Computed values

| compound | symmetry | case | theory | result | measured |
|---|---|---|---|---|---|
| BaFe4As4 | P4/mmm | double counting: fixed, bands: r2scan, kelvin: 600 | r2SCAN+DMFT at 600 K with a fixed double counting, paramagnetic | paramagnet's gap by DMFT 0.0 eV; paramagnet's largest lasting local moment along one axis by DMFT 0.60 μB; largest instantaneous local moment along one axis by DMFT 1.85 μB | - |
| Ag₂PtZrO₅ | No. 63 | - | r2SCAN meta-GGA | magnetic moment 0.00 μB per atom | - |
| NiSnSb₂S₆ | No. 14 | - | r2SCAN+rVV10 | theoretical band gap 1.14 eV | - |
| ScCo₂Pt | No. 166 | - | r2SCAN meta-GGA | formation energy -0.49 eV per atom | - |
| Ir2WTe6 | P-31m | - | r2SCAN+rVV10 | density 9.59 g/cm³; energy above competing phases 196 meV/atom; cohesive energy 4.36 eV/atom; states at Fermi level 0.49 per eV per atom | - |
| Sc2ZrRu | Cmcm | - | r2SCAN meta-GGA | density 5.59 g/cm³; energy above competing phases 58 meV/atom; cohesive energy 5.34 eV/atom; states at Fermi level 0.96 per eV per atom | - |
| Sr6Sn2NF | Fm-3m | - | G0W0 from HSE06 with spin-orbit coupling | inversion energy by G0W0 (negative if inverted) 0.45 eV; margin of the class by G0W0 0.45 eV; lasting inversion energy by G0W0 0.45 eV | - |
| Cs₂Ag₂BeAs₂ | No. 12 | - | r2SCAN meta-GGA | density 4.18 g/cm³; energy above competing phases 77 meV/atom; cohesive energy 2.73 eV/atom | - |
| ScGeNbO₆ | No. 33 | - | r2SCAN meta-GGA | density 4.50 g/cm³; energy above competing phases 68 meV/atom; cohesive energy 6.27 eV/atom | - |
| TiWO₄ | No. 4 | - | r2SCAN meta-GGA | magnetic moment 0.00 μB per atom | - |
| CaIrO₃F | No. 34 | - | r2SCAN meta-GGA | magnetic moment 0.00 μB per atom | - |
| Ba4ZnScRuMoO12 | Pmmn | - | HSE06+D3 | formation energy -2.59 eV per atom | - |
| LiMn₂O₄ (lithium manganate) | No. 74 | - | r2SCAN+U | formation energy -2.07 eV per atom | LiMn2O4 (Fd-3m): formation enthalpy -1381 kJ/mol (298 K) |
| RhSbTeO6 | P31c | - | r2SCAN+rVV10 | magnetic moment 0.00 μB per atom | - |
| Ag₃SbO₃ | No. 189 | - | r2SCAN+rVV10 | formation energy -0.80 eV per atom | - |
| ordered Sc₀.₅In₀.₅N | No. 164 | spin-paired calculation | r2SCAN meta-GGA | density 6.50 g/cm³; cohesive energy 5.05 eV/atom | - |
| magnesium metasilicate post-perovskite | - | - | r2SCAN meta-GGA | volume 8.1 Å³ per atom | MgSiO3 (Pbca): volume 10.41 Å³/atom (diffraction) |
| ScW₄B | No. 63 | - | r2SCAN meta-GGA | volume 15.3 Å³ per atom | - |
| La₈Ag₃₅In₁₃ | No. 6 | spin-paired calculation | r2SCAN meta-GGA | density 8.86 g/cm³; cohesive energy 3.18 eV/atom; states at Fermi level 0.341 per eV per atom | - |
| InTi₄N₅ | No. 162 | - | r2SCAN meta-GGA | volume 11.3 Å³ per atom | - |
| Na₂Si | No. 227 | - | r2SCAN meta-GGA | formation energy 0.04 eV per atom | - |
| Sn₂Nb₂O₅ | No. 2 | - | r2SCAN+rVV10 | density 5.48 g/cm³; energy above competing phases 71 meV/atom; cohesive energy 6.07 eV/atom; states at Fermi level 0.06 per eV per atom | - |
| LaF₂ (lanthanum(II) fluoride) | No. 139 | - | r2SCAN meta-GGA | density 5.83 g/cm³; energy above competing phases 215 meV/atom; cohesive energy 5.69 eV/atom; states at Fermi level 0.28 per eV per atom | - |
| Zn2AlO2(AsO4) | P21/c | - | r2SCAN+rVV10 | theoretical least direct gap 2.96 eV | - |
| SrCrSb | No. 129 | - | r2SCAN+rVV10 | magnetic moment 0.00 μB per atom | - |
| Zr4TaNbN6 | Pm | - | r2SCAN meta-GGA | bulk modulus 283 GPa | - |
| Zr₆MnRu₃Zn₂O₂ | No. 166 | - | r2SCAN meta-GGA | volume 15.6 Å³ per atom | - |
| HfTa₂W₂B₄C₃ | No. 187 | - | GGA-PBEsol | bulk modulus 331 GPa | - |
| Au₂CSe | No. 7 | - | r2SCAN+rVV10 | volume 17.8 Å³ per atom | - |
| YMnBO5 | C2/c | - | r2SCAN+U | magnetic moment 0.00 μB per atom | - |
| CuMnSiO₄ | No. 22 | - | r2SCAN+U | shear modulus 58 GPa; Young's modulus 151 GPa | - |
| Y2Ti3B2 | Pmmn | - | r2SCAN meta-GGA | formation energy -0.38 eV per atom | - |